DFT results

Within r2SCAN, Cl_P (site 7 of 8) in YTh3P8 (#6) (1 out of 16) is found to have a lattice constant a of 7.185 Å, a lattice constant b of 3.843 Å, a lattice constant c of 9.393 Å, a mean distance from the doped site to its 7 nearest neighbours of 3.092 Å and a change in volume per atom of 1.174 %.

I_Cl in matlockite (PbFCl) (#129) (1 out of 8) was studied in r2SCAN, where its lattice constant a equals 4.123 Å, its lattice constant c equals 7.489 Å, its mean distance from the doped site to its 13 nearest neighbours equals 3.446 Å and its change in volume per atom equals 4.171 %.

Within PBEsol, cubic BAs (F-43m) is found to have a lattice constant a of 4.778 Å, a density of 5.222 g/cm³, a mean distance to the nearest neighbour of 2.069 Å and a shortest distance between two atoms of 2.069 Å. In experiments on BAs (F-43m), a = 4.777 Å (cubic, 298 K) and the density is 5.22 g/cm³ (zincblende, 300 K).

Within PBE, ZnGePAs (R3m) is found to have a lattice constant a of 3.992 Å, a lattice constant c of 19.35 Å, a density of 4.550 g/cm³, a mean distance to the nearest neighbour of 2.408 Å and a shortest distance between two atoms of 2.400 Å.

Within r2SCAN+D3(BJ), TaSnS2Se2 (#6) is found to have a lattice constant a of 5.960 Å, a lattice constant b of 3.625 Å and a lattice constant c of 6.630 Å.

Within PBEsol, Ga substituting for Si (site 1 of 3) in 6H-SiC (P63mc) (1 in 24) is found to have a lattice constant a of 3.084 Å, a lattice constant c of 15.19 Å and a change in volume per atom of 0.757 %.

Within PBE, W_Hf in HfZr2CN2 (#107) (1 out of 5) is found to have a lattice constant a of 3.249 Å, a lattice constant c of 13.85 Å, a mean distance from the doped site to its 6 nearest neighbours of 2.297 Å and a change in volume per atom of -0.904 %.

Sb_Si in Ge2SiC (#160) (1 out of 7) was studied in LDA, where its lattice constant a equals 3.575 Å, its lattice constant c equals 17.75 Å, its mean distance from the doped site to its nearest neighbour equals 2.150 Å and its change in volume per atom equals 3.198 %.

AgCdIn (#69) was studied in LDA, where its lattice constant a equals 5.343 Å, its lattice constant b equals 9.466 Å, its lattice constant c equals 9.626 Å, its density equals 9.144 g/cm³, its mean distance to the nearest neighbour equals 2.811 Å and its shortest distance between two atoms equals 2.671 Å.

Si_Sb (site 2 of 2) in Al4AsPSb2 (#6) (1 out of 8) was studied in PBE, where its lattice constant a equals 5.919 Å, its lattice constant b equals 4.105 Å, its lattice constant c equals 8.374 Å, its mean distance from the doped site to its 4 nearest neighbours equals 2.455 Å and its change in volume per atom equals -1.762 %.

Within PBEsol, Zr_Ti in gamma titanium aluminide (x_Zr = 12.5%) is found to have a lattice constant a of 2.822 Å, a lattice constant c of 4.059 Å, a mean distance from the doped site to its 12 nearest neighbours of 2.871 Å and a change in volume per atom of 2.476 %.

MgZnSn2O6 (#146) was studied in PBEsol, where its lattice constant a equals 5.290 Å and its lattice constant c equals 14.09 Å.

Pb_In (site 1 of 4) in In5Al3P7As (#8) (x_Pb = 10%) was studied in PBEsol, where its lattice constant a equals 8.172 Å, its lattice constant b equals 8.166 Å, its lattice constant c equals 12.20 Å, its mean distance from the doped site to its 4 nearest neighbours equals 2.696 Å and its change in volume per atom equals 1.177 %.

Within PBE, Al_In in LaNbInC (#186) (x_Al = 25%) is found to have a lattice constant a of 3.330 Å, a lattice constant c of 16.48 Å, a mean distance from the doped site to its 15 nearest neighbours of 3.383 Å and a change in volume per atom of -1.580 %.

sulvanite-type copper niobium sulfide was studied in PBEsol, where its lattice constant a equals 5.424 Å. Measurements on it find a = 5.5 Å (X-ray diffraction).

Zn_Ga in a sheet of GaAlO3 (1 out of 7) was studied in PBEsol, where its lattice constant a equals 2.980 Å, its height between the outermost atoms equals 4.462 Å, its mean distance from the doped site to its 4 nearest neighbours equals 1.933 Å and its change in area per atom equals 0.432 %.